First-principles data

Compound  Space group  System  Method  Result  experiment
trigonal TiTa2WN4  P3m1  Pb incorporated on the Ta sublattice (PbTa) (site 1 of 2), 1 in 8  HISS  D(E) averaged from about 0.4 eV below to about 0.4 eV above E_F 0.148 states/eV per atom  -
CoPt  I41/amd  -  GGA-PBEsol  formation enthalpy 0.0 eV atom⁻¹  CoPt (P4/mmm): formation enthalpy = -25 kJ/mol, or -0.13 eV/atom (thermochemical compilation)
mitrofanovite Pt3Te4  -  I incorporated on the Te sublattice (ITe) (site 1 of 2), 1 in 16  PET-OMat-S (machine-learned potential)  energy of substitution 0.5 eV  -
trigonal HfZrSn2Se8  P3m1  S incorporated on the Se sublattice (SSe) (site 7 of 8), 1 in 32  rVV10  energy of substitution -0.6 eV  -